With r2SCAN + spin-orbit coupling, we obtain for NaBr7 in P-1, No. 2 a r2SCAN gap with the coupling of 1.60 eV.

Calculations on Ba2La2Ge4O13 in C2/c, No. 15 with r2SCAN + spin-orbit coupling yield a r2SCAN gap with the coupling of 4.52 eV.

With r2SCAN + spin-orbit coupling, we obtain for hexacyanocobaltic acid in P-31m, No. 162 a r2SCAN gap with the coupling of 4.70 eV.

Calculations on RbY(SeO4)2 in P-3, No. 147 with r2SCAN + spin-orbit coupling yield a r2SCAN gap with the coupling of 4.92 eV.

Calculations on Cs2Tl2CdF6 in C2/m, No. 12 with r2SCAN + spin-orbit coupling yield a r2SCAN gap with the coupling of 4.09 eV.

With r2SCAN + spin-orbit coupling, we obtain for CaTi2O2(PO4)2 in Fdd2, No. 43 a r2SCAN gap with the coupling of 3.05 eV.

Calculations on Nb2Rh2InBi in I-42d, No. 122 with r2SCAN + spin-orbit coupling yield a r2SCAN gap with the coupling of 0.52 eV.

With r2SCAN + spin-orbit coupling, we obtain for Cs3ThF7 in Cm, No. 8 a r2SCAN gap with the coupling of 6.46 eV.

Calculations on K4P2S6·4H2O in P2_1/c, No. 14 with r2SCAN + spin-orbit coupling yield a r2SCAN gap with the coupling of 3.32 eV.

Calculations on LiThF5 in I4_1/a, No. 88 with r2SCAN + spin-orbit coupling yield a r2SCAN gap with the coupling of 7.18 eV.

With r2SCAN + spin-orbit coupling, we obtain for C17H21NO in P-1, No. 2 a r2SCAN gap with the coupling of 3.44 eV.

With r2SCAN + spin-orbit coupling, we obtain for LaGaV2O8 in P-3m1 a r2SCAN gap with the coupling of 3.69 eV.

With r2SCAN + spin-orbit coupling, we obtain for natrotantite (Na2Ta4O11) a r2SCAN gap with the coupling of 3.87 eV. As measured, Na2Ta4O11 (R-3c) has a band gap of 4.3 eV (powder).

With r2SCAN + spin-orbit coupling, we obtain for SrGeN2 in Pbca, No. 61 a r2SCAN gap with the coupling of 3.18 eV.

With r2SCAN + spin-orbit coupling, we obtain for LaAlS3 in Pna2_1, No. 33 a r2SCAN gap with the coupling of 2.83 eV.

With r2SCAN + spin-orbit coupling, we obtain for Na2SnGe2O6(OH)2 in P-1 a r2SCAN gap with the coupling of 3.65 eV.

With r2SCAN + spin-orbit coupling, we obtain for RbSc(SeO3)(SeO4) in R-3m a r2SCAN gap with the coupling of 4.44 eV.

With r2SCAN + spin-orbit coupling, we obtain for LiCu3HfSe4 in P-43m, No. 215 a r2SCAN gap with the coupling of 1.95 eV.

With r2SCAN + spin-orbit coupling, we obtain for CsLiZrCl6 in P-31c a r2SCAN gap with the coupling of 4.20 eV.

Calculations on SnB2O3F2 in P31m, No. 157 with r2SCAN + spin-orbit coupling yield a r2SCAN gap with the coupling of 4.93 eV. Experimentally, it has a band gap of 5.1 eV (powder, UV-vis reflectance).

With r2SCAN + spin-orbit coupling, we obtain for C10H9N3O2S2 in P-1 a r2SCAN gap with the coupling of 1.64 eV.

Calculations on Rb2ZrW3O12 in R-3m, No. 166 with r2SCAN + spin-orbit coupling yield a r2SCAN gap with the coupling of 2.79 eV.

With r2SCAN + spin-orbit coupling, we obtain for SeF in P1, No. 1 a r2SCAN gap with the coupling of 1.82 eV.

Calculations on CsGeSbBr6 in P312, No. 149 with r2SCAN + spin-orbit coupling yield a r2SCAN gap with the coupling of 2.87 eV.

With r2SCAN + spin-orbit coupling, we obtain for BiCdO2I in P21/m a r2SCAN gap with the coupling of 2.35 eV. In the lab, BiCdO2I (alloy, I4/mmm) shows a band gap of 2.52 eV (nanostructure, optical absorption edge).

Calculations on LiAgSnCl4 in Imma with r2SCAN + spin-orbit coupling yield a r2SCAN gap with the coupling of 3.24 eV.

Calculations on Rb3(B12H12)At in R-3m, No. 166 with r2SCAN + spin-orbit coupling yield a r2SCAN gap with the coupling of 4.04 eV.

With r2SCAN + spin-orbit coupling, we obtain for InGeF7 in P2_1, No. 4 a r2SCAN gap with the coupling of 4.29 eV.

Calculations on PbMgCr2O8 in P-3m1, No. 164 with r2SCAN + spin-orbit coupling yield a r2SCAN gap with the coupling of 2.42 eV.

With r2SCAN + spin-orbit coupling, we obtain for LiBaB9O15 in R3c a r2SCAN gap with the coupling of 6.24 eV.

Calculations on LiSi2BO6 in P2_1, No. 4 with r2SCAN + spin-orbit coupling yield a r2SCAN gap with the coupling of 6.40 eV.

Calculations on Li2ScInS4 in P2/m, No. 10 with r2SCAN + spin-orbit coupling yield a r2SCAN gap with the coupling of 1.73 eV.